Simulation summary

Task: estimate the HSE06@PBE result for GeHfO8Si2 [P3m1, No. 156].
Answer: calculated band gap E_g 5.95 eV

Q: What does PBE0 give for As2In3Sb [P3m1, No. 156] (remark: doubtful: differences from other cells or methods may come from unequal k-meshes, smearings or other settings)?
A: The calculated band gap E_g is 0.64 eV.

Task: estimate the LDA result for BaCl2 [Pnma, No. 62] (-2.4% (001) biaxial strain).
Answer: calculated band gap E_g 4.55 eV

Q: What does PBE give for NbWSi4 [P21/m]?
A: The calculated band gap E_g is 0.00 eV.

Measurements on HfO3Pb (perovskite, Pbam) find a band gap of 3.4 eV (optical measurement).
Task: estimate the HSE06 result for cubic HfO3Pb.
Answer: calculated band gap E_g 3.51 eV

Task: estimate the HSEsol result for ordered Sc0.5Ga0.5N [P3m1, No. 156] (+4.5% (11-20) biaxial strain).
Answer: calculated band gap E_g 2.84 eV

Task: estimate the PBEsol result for CaLiMg2 [P4/mmm, No. 123].
Answer: calculated band gap E_g 0.00 eV

Q: What does PBEsol give for NbO6RuSr2 [I4/m, No. 87] (-0.8% (001) biaxial strain)?
A: The calculated band gap E_g is 0.00 eV.